Crystal	Space group	Case	Functional	Remark	Result	experiment
InGaAl2N4	I-4, No. 82	-	PET-MAD-S 1.6 (machine-learned potential)	-	V/N 11.8 Å3/atom	-
MnCo3	Pmmm, No. 47	-	PBEsol	doubtful	net magnetic moment μ 0.32 Bohr magnetons per atom	Co0.75Mn0.25 (alloy, Fm-3m): saturation moment per atom 0.5 μB (magnetisation)
BiMn2SbO6	R3, No. 146	spin polarisation off	PBEsol	doubtful: it includes the strain energy of another functional's geometry	energy relative to the FM-initialized state 1098 meV per Mn atom	-
IrSi2	Fm-3m, No. 225	-2.4% [001] uniaxial strain	PET-OMAD-S (machine-learned potential)	-	frequency of the lowest Γ-point optical mode (negative values denote imaginary frequencies) 261.4 cm-1	-